Simulation summary

| formula | symmetry | case | theory | remark | work function Φ [eV] | lab value |
|---|---|---|---|---|---|---|
| monoclinic Ta-W compound TaW | C2/m | (100) face, 16.0 Å thick film | r2SCAN | - | 4.03 | - |
| Ti2BC | - | (100) film, about 9 Å thick (on the ordered crystal's own axes), with Zr for the outermost Ti | PBEsol | - | 3.13 | - |
| tetragonal dihafnium silicide | I4/mcm | (100) face, 9.7 Å thick film | PBE | - | 3.06 | - |
| tetragonal Ti-Au-Cu compound Ti2AuCu | P4mm | (110) face, 4.5 Å thick film | r2SCAN | - | 4.35 | - |
| monoclinic scandium gallium aluminum nitride (Sc2GaAl3N6) | C2/m | (100) face, 4.5 Å thick film | PBE | - | 3.42 | - |
| BiSbTe3 | - | neutral antisite Te on the Sb sublattice in a sheet, 20-atom host supercell | vdW-DF2 | - | 4.87 | - |
| monoclinic Ag-In compound AgIn | C2/m | (100) face, 7.2 Å thick film | PBEsol | doubtful: the k-mesh, or the interpolation on it, may be too coarse | 4.29 | - |
| HfTaSe4 | P2/m | sheet, 1 layer | PBE+D3(BJ) | - | 4.78 | - |
| C49 zirconium disilicide | - | (001) face, 11.0 Å thick film | PBE+rVV10L | - | 4.31 | ZrSi2 (Cmcm): work function 3.95 eV |
| TiNiSi2 | Pmn21 | (100) surface, 3.8 Å film | LDA | - | 4.72 | - |
| Ga4SSeTe2 | - | Ge dopant on a Ga site (next to 1 Ga, 1 S and 2 Te) in a sheet, dopant: Ge, 12.5% | PBE | - | 3.91 | - |
| AlB2-type zirconium diboride | - | (11-20) face, 6.3 Å thick film | PBE | - | 3.90 | ZrB2 (P6/mmm): work function 3.7 eV (probably effective work function, thermionic emission) |
| TlBi | F-43m | (110) surface, 19.4 Å film | rVV10 | - | 4.35 | - |
| B2 nickel monoaluminide | - | (110) face, 12.1 Å thick film | AM05 | - | 4.59 | work function 4.81 eV (CsCl structure (B2), (110) face, photoemission low-energy cutoff) |
| TiMoC | P3m1 | (11-20) surface, 7.5 Å film | PBE | - | 3.44 | - |
| monoclinic iron molybdenum silicide (FeMoSi2) | P21 | (100) face, 9.3 Å thick film | vdW-DF-cx | - | 4.03 | - |